DFT results

Q: What does PET-MAD-S 1.6+D3(BJ) (machine-learned potential) give for rhombohedral ordered NaCl0.8Br0.2 [R-3m] (-1.2% (0001) biaxial strain)?
A: The volume is 21.9 A^3/atom.

Task: estimate the DFT-r2SCAN result for monoclinic CoPt2RuSi4 [Pm].
Answer: volume 13.8 A^3/atom

In experiments on unstrained Pt2Si (I4/mmm), the volume is 15.49 Å³/atom (diffraction).
Task: estimate the r2SCAN+rVV10 result for Pt2Si [P-62m] (+1.2% uniaxial strain along [0001]).
Answer: volume 14.5 A^3/atom

Q: What does DFT-r2SCAN give for monoclinic ordered Ge0.125Si0.875 [C2/m]?
A: The volume is 20.4 A^3/atom.

Q: What does DFT-PBE give for cubic Na8VBi4 [Fd-3m]?
A: The volume is 32.1 A^3/atom.

Task: estimate the DFT-PBEsol result for D022 Mn3Ga [I4/mmm] (+2% uniaxial strain along [100]).
Answer: volume 12.1 A^3/atom

Q: What does PET-MAD-S 1.6 (machine-learned potential) give for Ge2SiC [P3m1]?
A: The volume is 16.4 A^3/atom.

Q: What does GFN1-xTB (tight binding) give for orthorhombic WMo2ReS8 [Imm2] (+1.6% (010) biaxial strain) (remark: doubtful: it relaxed to a cell whose proportions differ from the given one's by over 8%)?
A: The volume is 17.9 A^3/atom.

Task: estimate the DFT (LDA) result for Janus PtSSe.
Answer: volume 18.0 A^3/atom

When unstrained SiO2 (P3121) is measured, the volume is 12.56 Å³/atom (diffraction).
Task: estimate the non-SCC DFTB (tight binding) result for hexagonal silica (SiO2) [P6_322] (+1.5% (11-20) biaxial strain).
Answer: volume 15.1 A^3/atom

Q: What does DFT-PBE give for cubic YZr3 [Pm-3m]?
A: The volume is 24.9 A^3/atom.

Experiment gives unstrained TiO2 (I41/amd) a volume of 11.17 Å³/atom (diffraction).
Task: estimate the CHGNet 0.3.0+D3(BJ) (machine-learned potential) result for anatase TiO2 [I41/amd] (-3% biaxial strain in the (001) plane).
Answer: volume 11.4 A^3/atom